DFT results

| Crystal | Symmetry | Case | Method | Calculated bandgap energy [eV] | experimental value |
|---|---|---|---|---|---|
| Sn3Ge2SiN8 | R3m | at 1.5 GPa | r2SCAN meta-GGA | 1.2 | - |
| Mg2ZnSSe2 | Imm2 | - | r²SCAN+D4 | 2.9 | - |
| Pd2CuSn intermetallic | #139 | (010) plane strained biaxially by -3% | r²SCAN+SOC | 0.0 | - |
| Y3Zn2Al intermetallic | #123 | - | HSE06 hybrid DFT | 0.0 | - |
| Mo3Ru intermetallic | #123 | - | HSE06 hybrid DFT | 0.0 | Mo3Ru (phase not stated): band gap 0 eV (a metal, no gap) |
| CaO2 (calcium oxide) | #15 | (001) plane strained biaxially by -3% | HSE06 hybrid DFT | 5.2 | - |
| CdCuAgGeSe4 | #82 | - | HSE06 hybrid DFT | 0.8 | - |
| Al4CdP4Te | #160 | uniaxially strained by +2% along [11-20] | HISS | 1.0 | - |
| Cs2CdHgSb2 | P-6m2 | on the lattice of Rb2CdHgSb2 | HSE06 hybrid DFT | 0.0 | - |
| Al7P5As2 | #160 | - | GW (G0W0 from r²SCAN) | 2.0 | - |
| W2Se2STe | #8 | - | HISS | 1.0 | - |
| LiRh2Sn | Fm-3m | - | PBEsol+DMFT | 0.0 | - |
| Ti2Se | P63/mmc | -3.6% biaxial strain in the (0001) plane, other dimensions held | HSE06 hybrid DFT | 0.0 | - |
| PtCu2In intermetallic | #123 | - | TASK | 0.0 | - |
| RbC2O2 | #12 | - | HSE06 hybrid DFT | 4.2 | - |
| CdHfAs2 | R-3m | on the lattice of MgHfAs2 | BEEF-vdW | 0.0 | - |
| zinc-blende AlP | #216 | shear strain of +3% between the [110] and [001] directions | HISS | 2.5 | unstrained AlP (F-43m): band gap 2.45 eV (300 K, indirect absorption edge) |
| Nb4ZnAlN2 (niobium zinc aluminum nitride) | #187 | - | r²SCAN+D3(BJ)-ATM+SOC | 0.0 | - |
| Ca2ZnO3 (calcium zinc oxide) | #62 | - | evGW0@r²SCAN | 5.1 | - |
| MgCN2 | #166 | - | HSE06 hybrid DFT | 5.1 | - |
| Mg6Hf2ZrIn3 intermetallic | #12 | - | HSE12s | 0.0 | - |
| Ta4GeSi7 | #25 | - | r2SCAN meta-GGA | 0.0 | - |
| Zr3NbGa2N2 (zirconium niobium gallium nitride) | #156 | - | HISS | 0.0 | - |
| SbAsN2O2 | #1 | - | r2SCAN meta-GGA | 2.2 | - |